Calculated properties

PBEsol predicts that Co2Pt2NiAl5 (space group Amm2) (-1.2% uniaxial strain along [010]) has a lattice parameter along the a axis of 2.983 angstrom, a lattice parameter b of 4.103 angstrom, a lattice constant c of 20.67 angstrom, a ρ_calc of 9.212 g/cc, an average nearest-neighbor distance of 2.477 angstrom and a smallest first-neighbour distance of platinum of 2.538 angstrom.
TM gives BaIrSiO6 (space group No. 149) (keeping the BaIrGeO6 lattice) a magnetic moment per atom of 0.3 μB/atom.
optB86b-vdW predicts that MnFe4Pt3Pd4 (space group Pmmm) (remark: not the ground state; doubtful: it includes the strain energy of another functional's geometry) has a formation energy from the elements of -0.1 eV atom⁻¹.
rVV10 gives C20H14F4O4 (space group No. 2) (pressurized to 0.5 GPa) a minimum optical phonon frequency ω_min at the Γ point (imaginary modes negative) of 37.17 cm-1.
SevenNet-0 (machine-learned potential) predicts that Au3AgIn3Sn2 (space group No. 20) has a modulus of rigidity (Hill average) of 6.16 GPa, an E_Hill of 17.80 GPa, a Voigt-Reuss-Hill Poisson ratio ν_VRH of 0.445, a longitudinal sound speed in the polycrystalline material of 2.544 km s⁻¹, a transverse sound velocity vt of the polycrystalline aggregate of 0.802 km s⁻¹ and a Debye temperature from elastic constants of 93.42 K.
MS1 gives B2 IrAl (space group No. 221) (uniaxially strained by +2% along [110]) an average volume per atom of 13 Å³/atom.
LDA predicts that TaTi3Se6Te2 (space group No. 187) (remark: doubtful: it includes the strain energy of another functional's geometry) has a formation energy from the elements of -0.8 eV atom⁻¹.
r²SCAN predicts that NiTaNb2W4 (space group C2/m) has an average volume per atom of 16 Å³/atom.
BEEF-vdW gives Y2AuPd3 (space group P4mm) (+1% uniaxial strain along [100]) (remark: doubtful) a density of states within about 0.2 eV of the Fermi energy of 0.421 states/eV per atom.
LDA predicts that PtAuPb2 (space group No. 164) has a Debye temperature from elastic constants of 152.2 K.
HSE06 predicts that IrCo5 (space group No. 189) (+2.4% shear deformation between [1-100] and [0001]) (remark: doubtful: the cell isn't fully relaxed) has a calculated Eg of 0.0 eV.
r²SCAN+rVV10 predicts that SnZnSSe (space group P3m1) (+3% biaxial strain in the (0001) plane) has a calculated Eg of 0.9 eV.
r²SCAN+D3(BJ) gives CSe2 (space group No. 136) (pressurized to 3 GPa) a ρ_calc of 3.922 g/cc, an average nearest-neighbor distance of 1.687 angstrom, a smallest first-neighbour distance of carbon of 1.687 angstrom and a d_max from C to its first coordination shell of 1.687 angstrom.
PBEsol predicts that ErPdO2 (space group No. 166) has a ρ_calc of 8.421 g/cc, an average nearest-neighbor distance of 2.032 angstrom, a lattice parameter along the a axis of 3.412 angstrom, a lattice constant c of 17.93 angstrom and an average distance from the Pd site to its 2 nearest neighbors of 1.970 angstrom.
PBEsol predicts that Co3Ni5 (space group No. 119) has a density of states within about 0.2 eV of the Fermi energy of 1.207 states/eV per atom, a spin polarization near the Fermi level of -76.64 %, a modulus of rigidity (Hill average) of 116.7 GPa, an E_Hill of 300.2 GPa, a second-order elastic constant C11 of 327.8 GPa and a second-order elastic constant C12 of 179.2 GPa.
r²SCAN+D3(BJ) gives C6H16O4P2 (space group P-1) (at 2 GPa) (remark: doubtful) a direction-averaged hole mass mh (harmonic mean) of 1.482 m_e.
HSEsol+SOC predicts that Nb3Mo3PbGe (space group No. 146) has a density of states within about 0.2 eV of the Fermi energy of 0.337 states/eV per atom.
PBEsol gives RhCoAl2 (space group No. 123) (P4/mmm site ordering, fraction of unlike pairs = 67%) a magnetic moment per atom of 0.0 μB/atom.
PBEsol gives Mo2Sb3 (space group R-3c) a second-order elastic constant C33 of 140.6 GPa, a second-order elastic constant C44 of 93.74 GPa and a Voigt-Reuss-Hill Poisson ratio ν_VRH of 0.407.
TASK gives P4SeO7 (space group No. 2) (pressurized to 4 GPa) an electron effective mass m* of 0.85 m_e.
HSE06+D3 predicts that C6H6In2F2Se4 (space group P-1) (at 1 GPa) has an average volume per atom of 16 Å³/atom.
LDA gives corundum-type V2O3 (space group R-3c) (+1% biaxial strain in the (11-20) plane, other dimensions held) a magnetic moment per atom of 0.5 μB/atom.
HSE06 gives ilmenite-type ZnSnO3 (uniaxially strained by -3% along [0001]) a calculated Eg of 3.4 eV. As measured, unstrained ZnSnO3 (R-3) has an optical gap of 3.7 eV (at an unstated temperature, by optical absorption).
PBEsol predicts that NaAlSe2 (space group P-3m1) has a minimum optical phonon frequency ω_min at the Γ point (imaginary modes negative) of 122.1 cm-1.
rev-vdW-DF2 gives ordered ZrI0.5Cl0.5Br2 (space group No. 8) (Cm site ordering, fraction of unlike pairs = 33%) (remark: doubtful: it relaxed to a cell whose proportions differ from the given one's by over 8%) an average volume per atom of 31 Å³/atom.
r²SCAN+SOC gives TiN (space group No. 187) a magnetic moment per atom of 0.4 μB/atom.
RPA@r²SCAN predicts that Ba2Se3 (space group No. 2) (remark: doubtful: it includes the strain energy of another functional's geometry) has a formation energy from the elements of -1.8 eV atom⁻¹.
r²SCAN predicts that Li2SiSO6 (space group No. 146) has a K0 of 125 GPa.
MACE-MPA-0+D3(BJ) (machine-learned potential) gives HfZr3Se8 (space group P-4m2) an average volume per atom of 23 Å³/atom.
r²SCAN+rVV10 gives BaIn2O4 (space group R-3m) an average volume per atom of 17 Å³/atom. Experiment gives BaIn2O4 (P21/c) a volume of 14.68 Å³/atom (diffraction).
PBEsol predicts that NaCuSe (space group No. 67) has a direction-averaged hole mass mh (harmonic mean) of 1.137 m_e, a modulus of rigidity (Hill average) of 6.33 GPa, an E_Hill of 17.45 GPa, a Voigt-Reuss-Hill Poisson ratio ν_VRH of 0.378 and a longitudinal sound speed in the polycrystalline material of 2.929 km s⁻¹.
LDA gives Xe (space group Fmmm) an onset energy of strong light absorption (abs. coeff. 10/μm) of 6.603 eV, a reflectance R at λ = 589 nm of 6.765 %, a n(589 nm) of 1.703, an imaginary refractive index (589 nm) of 0.000, a n(193 nm) of 2.161 and an imaginary refractive index (193 nm) of 0.128. When Xe (solid, Fm-3m) is measured, the refractive index is 1.485 (at 589 nm, 80 K).